Fe2 Ni3 Pt3 [Pmmm, #47]; DFT (r2SCAN); mean atomic volume 12.9 A^3/atom
double perovskite Ca₂CrSbO₆; DFT (r2SCAN); maximum local moment m_max 2.42 Bohr magnetons; magnetization 0.31 T; energy of the lowest non-ferromagnetic order relative to the ferromagnetic state 2 meV per magnetic atom; vs experiment: ordered moment = 2.564 μB (for Cr, 2 K, neutron powder diffraction), saturation moment per atom = 0.236 μB (powder, 5 K, magnetometry)